[optB88-vdW] Cd3S2Te (P-3m1, trigonal): volume = 24 Å³/atom
[rev-vdW-DF2] TiMn2S6 (C2/m, monoclinic), 2 GPa: magnetic moment = 0.6 μB/atom
[DFT-r2SCAN] Ga2Se3 (P61, hexagonal), (10-10)-plane biaxial strain: +1%: volume = 26 Å³/atom [lab value: unstrained Ga2Se3 (Cc): volume = 24.56 Å³/atom (diffraction)]
[r2SCANh] ordered MgS0.5Se0.5 (P3m1, trigonal): calculated smallest direct gap = 4.094 eV
[rev-vdW-DF2] Pb3CdTe4 (Amm2, orthorhombic): electron effective mass = 0.37 m_e
[DFT-PBEsol] triclinic Ag2Mo2O7, (100)-plane biaxial strain: -2%: energy relative to the unstrained cell = 2.494 meV/atom, mean in-plane stress, positive in tension = -1.560 GPa
[DFT-PBEsol] Gd4SnPTe2 (Cmmm, orthorhombic), P2/m ordered phase, 62% dissimilar pairs: density = 7.839 g/cm³, mean distance to the nearest neighbour = 2.950 Å
[DFT-PBEsol] In2Au4BiSb (Amm2, orthorhombic), -0.8% [010] uniaxial strain: volume = 22 Å³/atom